When the monoclinic Au$_{4}$Pd$_{2}$Ti (100) surface [C2/m, No. 12] (9.0 Å film) is calculated with HSE06 hybrid DFT, the theoretical band gap is 0.00 eV. We ran HISS on a thin film exposing the (11$\bar{2}$0) face of CoCuH$_{6}$K$_{2}$ (about 11 Å thick (on the ordered crystal's own axes), with Br for the outermost H) and found that its theoretical band gap is 2.16 eV. When the hcp barium (0001) surface (10.7 Å film) is calculated with r2SCAN meta-GGA, the theoretical band gap is 0.00 eV. As measured, bulk Ba (Im-3m) has a band gap of 0 eV (a metal, no gap). When the cubic CuMgNiSc (110) surface [F$\bar{4}$3m, No. 216] (4.4 Å film) is calculated with DFT-LDA, the theoretical band gap is 0.00 eV. We ran HISS on tetragonal In$_{5}$Sc$_{4}$Ti [P4/mmm, No. 123] and found that its theoretical band gap is 0.00 eV. When orthorhombic I$_{2}$Nb$_{5}$Se$_{24}$Ta [Cccm, No. 66] is calculated with MVS (remark: doubtful: the cell's symmetry or starting geometry may have kept it from a lower structure), the theoretical band gap is 0.30 eV. We ran HISS+SOC on the cubic ReSeTe (001) surface [F$\bar{4}$3m, No. 216] (15.3 Å film) and found that its theoretical band gap is 0.00 eV. When trigonal Ca$_{6}$P$_{5}$Sb [P31m, No. 157] is calculated with HSE06 hybrid DFT, the theoretical band gap is 0.82 eV.